orthorhombic Pb4 S1 Se2 Te1 (Cmmm) by HSE06 => highest phonon frequency at q = 0 for the cell used in the calculation 166.1 cm-1
Ba2MgMoO6 (Fm-3m) by HSE06 => theoretical VBM–CBM gap 3.47 eV [experimental value: band gap = 2.7 eV (powder, diffuse reflectance)]
orthorhombic Cs1 F4 K1 Rb2 (Imm2) by SG4 (remark: doubtful: it includes the strain energy of another functional's geometry) => E_form -2.50 eV per atom
cubic Co4 Cu1 Ta1 (F-43m) by LDA (remark: doubtful: it includes the strain energy of another functional's geometry) => E_form -0.08 eV per atom
B2 VRu by PBEsol (remark: doubtful; without LO-TO splitting) => highest optical phonon frequency at Γ 91 cm-1
rhombohedral Cd1 S4 Te1 Zn4 (R3m) by MACE-MPA-0 (machine-learned potential) (remark: without LO-TO splitting) => highest optical phonon frequency at Γ 303 cm-1
rhombohedral Al1 F6 Sb1 (R-3) by WC => E_form -2.87 eV per atom
tetragonal Er1 Lu1 O8 V2 (I-4) by PET-OMat-S (machine-learned potential) => bulk modulus 149 GPa
Sr2PI (P-3m1) by r2SCAN => CBM effective mass 0.65 m_e
tetragonal Al2 Cd3 O6 (I4/mmm), at 6 GPa by BLYP => theoretical VBM–CBM gap 0.00 eV
cubic Fr2 I6 K1 La1 (Fm-3m) by r2SCAN => volume per atom 54.5 A^3/atom
monoclinic C4 Hf2 Lu1 Sc3 (C2) by r2SCAN => DOS near E_F (about ±0.4 eV) 0.345 states/eV per atom, highest phonon frequency at q = 0 for the cell used in the calculation 630.5 cm-1, formation energy referenced to the Immm phases of Sc2HfC2 and Lu2HfC2 5.506 meV/atom